DFT results

We ran hybrid DFT (HSE06) on SrMoF6 (space group C2/m, #12) and found that its maximum spin magnetic moment on a single atom is 1.733 μB.

When Ba2Co3Sb2O2 (space group I4/mmm, #139) is calculated with rMS-RPBEl (remark: doubtful), the maximum spin magnetic moment on a single atom is 1.759 μB.

When Li2MnCl4 (space group I-4, #82) (parallel spins) is calculated with DD-r2SCANH, the maximum spin magnetic moment on a single atom is 4.578 μB.

We ran hybrid DFT (HSE06) on Ag2MnGaSe4 (space group C2) and found that its maximum spin magnetic moment on a single atom is 4.258 μB.

When NaMoIn2F6 (space group Fm-3m, #225) is calculated with DFT (r2SCAN), the maximum spin magnetic moment on a single atom is 2.559 μB.

We ran LAK on monoclinic nickel(II) tungstate ((010) in-plane biaxial strain of +2%, no out-of-plane cell relaxation) and found that its maximum spin magnetic moment on a single atom is 1.710 μB. Measurements on NiWO4 (P2/c) find an ordered moment of 2.25 μB (for Ni, by neutron diffraction, on a single crystal).

We ran DFT (r2SCAN) on MgV2F12 (space group I-42d, #122) and found that its maximum spin magnetic moment on a single atom is 0.000 μB.

We ran DFT (PBE) on Mn23B2C4 (space group Imm2, #44) and found that its maximum spin magnetic moment on a single atom is 2.250 μB.